Simulation summary

We ran r2SCAN+rVV10 on ordered MgS<sub>0.25</sub>Te<sub>0.75</sub> in Amm2 and found that its heat of formation is -1.15 eV/atom.
We ran hybrid DFT (HSE06) on BeCdGe2As4 in I-4 (-2% uniaxial strain along [001]) and found that its calculated energy band gap is 1.05 eV.
We ran hybrid DFT (HSE06) on full-Heusler Co<sub>2</sub>MnSn (remark: doubtful) and found that its heat of formation is -0.20 eV/atom. In experiments on it, the formation enthalpy is -62.5 kJ/mol (give or take 0.029, at 298 K, by direct synthesis calorimetry).
When TaNb<sub>5</sub>S<sub>6</sub> in P-31m (+3% biaxial strain in the (0001) plane, other dimensions held) is calculated with DFT-PBEsol, the min. optical phonon freq. at Γ (imag. as negative) is 87.64 cm-1.
We ran revTPSS on zircon-type bismuth vanadium tetraoxide (-1.6% biaxial strain in the (001) plane) and found that its cell volume per atom is 14.2 Å³ per atom. As measured, unstrained BiVO4 (I41/amd) has a volume of 14.63 Å³/atom (diffraction).
We ran HLE17 on Li2Be2PSb in P4mm and found that its electron effective mass is 0.69 m_0.
We ran r2SCAN+SOC on Au<sub>2</sub>AgIn<sub>2</sub>Sn in P-4m2 (-2.25% biaxial strain in the (001) plane, other dimensions held) and found that its electronic density of states near the Fermi level (within about 0.2 eV) is 0.341 states/eV per atom and its average in-plane stress (σ<sub>xx</sub> + σ<sub>yy</sub>)/2 (tensile > 0) is -4.165 GPa.
We ran hybrid DFT (HSE06) on strontium metaniobate (SrNb<sub>2</sub>O<sub>6</sub>) in C2/m and found that its heat of formation is -3.03 eV/atom.
We ran DFT (r2SCAN) on Ag2CdTiS2Te2 in Fmm2 and found that its cell volume per atom is 27.5 Å³ per atom.
When Pt<sub>4</sub>Al<sub>3</sub>Ge in Pm is calculated with DFT (r2SCAN), the heat of formation is -0.88 eV/atom.
We ran DFT (LDA) on Ga2Al2P3Sb in C2 (remark: doubtful) and found that its electron effective mass is 0.22 m_0.
When Ti<sub>2</sub>RuMoN<sub>4</sub> in P-6m2 is calculated with hybrid DFT (HSE06), the electronic density of states near the Fermi level (within about 0.2 eV) is 0.403 states/eV per atom.
We ran hybrid DFT (HSE06) on ordered Ti<sub>0.5</sub>Hf<sub>0.5</sub>O<sub>2</sub> in I4<sub>1</sub>/a and found that its cell volume per atom is 10.6 Å³ per atom.
When Ca<sub>2</sub>Ga<sub>4</sub>Se<sub>5</sub>S<sub>3</sub> in P1 is calculated with DFT-PBEsol, the calculated energy band gap is 1.92 eV.
We ran DFT-PBEsol on YAuSTe in R-3m and found that its incompressibility is 71 GPa.
When w-boron nitride in P6<sub>3</sub>mc is calculated with optB88-vdW, the cell volume per atom is 6.1 Å³ per atom. As measured, BN (F-43m) has a volume of 5.91 Å³/atom (diffraction).
When PdCu4Bi in F-43m is calculated with SCAN, the cell volume per atom is 14.3 Å³ per atom.
When AlB<sub>2</sub>N<sub>2</sub>P in I-4m2 is calculated with DFT (r2SCAN) (remark: without LO-TO splitting), the highest-frequency Γ mode without LO–TO splitting is 957 cm-1.
We ran DFT (r2SCAN) on TiWSi<sub>2</sub> in Pmn2<sub>1</sub> and found that its cell volume per atom is 14.4 Å³ per atom.
When Sc<sub>3</sub>Ag<sub>2</sub>Zn<sub>3</sub> in P-62m is calculated with TM, the electronic density of states near the Fermi level (within about 0.2 eV) is 0.852 states/eV per atom.
We ran DFT-PBEsol on CaTa2O6 in P4/mmm and found that its min. optical phonon freq. at Γ (imag. as negative) is -38.29 cm-1, its one-third of the trace of the high-frequency dielectric tensor is 5.226, its direction-averaged n(0) is 2.286 and its birefringence (n<sub>e</sub> − n<sub>o</sub>) is -0.002.
When vanadium metal (V) in Pm-3n is calculated with DFT-PBEsol, the incompressibility is 196 GPa. When V (Im-3m) is measured, the bulk modulus is 161.9 GPa (298 K).
We ran N12-SX on berndtite (stannic sulfide) in P-3m1 (at 3 GPa) and found that its calculated lowest direct band-gap energy E<sub>dir</sub> is 2.945 eV. In the lab, SnS2 (CdI2 type, P-3m1) at ambient pressure shows a smallest direct gap of 2.88 eV (single crystal, forbidden direct transitions, optical absorption).
When LaRu<sub>2</sub>GeSi in I4mm is calculated with DFT-PBEsol, the resistivity ρ at 300 K is 16.3 uOhm cm.
When ZnGa<sub>3</sub>Ge<sub>4</sub> in Imm2 is calculated with PET-OMAD-S (machine-learned potential) (remark: doubtful: it relaxed to a cell whose proportions differ from the given one's by over 8%), the cell volume per atom is 18.0 Å³ per atom.
We ran DFT-PBEsol on LaYSbSe in P2/m and found that its electronic density of states near the Fermi level (within about 0.4 eV) is 0.424 states/eV per atom, its Voigt–Reuss–Hill shear modulus is 37.30 GPa, its isotropic Young's modulus in the Voigt–Reuss–Hill (VRH) scheme is 94.78 GPa, its highest Γ-point phonon frequency of the simulation cell is 187.8 cm-1, its formation energy referenced to the R-3m phases of La<sub>2</sub>SbSe and Y<sub>2</sub>SbSe is 33.83 meV per atom and its polycrystalline Poisson's ratio ν (Hill average) is 0.271.
When Eu<sub>2</sub>Cu<sub>2</sub>SiGe in P-6m2 is calculated with DFT-PBEsol (remark: without LO-TO splitting), the highest-frequency Γ mode without LO–TO splitting is 301 cm-1.
When MgZn2SSe2 in Cm is calculated with WC, the calculated lowest direct band-gap energy E<sub>dir</sub> is 1.723 eV.
We ran MACE-MPA-0 (machine-learned potential) on Ti3Co2In3 in P-62m and found that its Voigt–Reuss–Hill shear modulus is 52.73 GPa, its isotropic Young's modulus in the Voigt–Reuss–Hill (VRH) scheme is 138.3 GPa, its C<sub>11</sub> is 208.1 GPa, its C<sub>12</sub> is 105.3 GPa, its C<sub>13</sub> is 78.55 GPa and its C<sub>33</sub> is 169.2 GPa.
We ran DFT (r2SCAN) on Nb<sub>2</sub>MoPt in P4/mmm and found that its theoretical density is 11.85 g/cm3, its avg. NN distance r<sub>NN</sub> is 2.775 angstrom, its lattice parameter along the a axis is 3.275 angstrom, its cell length c is 6.232 angstrom and its mean Pt-site bond distance (CN = 14) is 2.995 angstrom.
We ran PET-OMAD-S (machine-learned potential) on ZrNbV2Ge2 in P4mm and found that its C<sub>11</sub> is 183.9 GPa, its C<sub>12</sub> is 190.7 GPa, its C<sub>13</sub> is 93.28 GPa, its C<sub>33</sub> is 310.3 GPa and its C<sub>44</sub> is 78.14 GPa.
We ran DFT (r2SCAN) on CuTlO<sub>2</sub> in R-3m (remark: without LO-TO splitting) and found that its highest-frequency Γ mode without LO–TO splitting is 610 cm-1.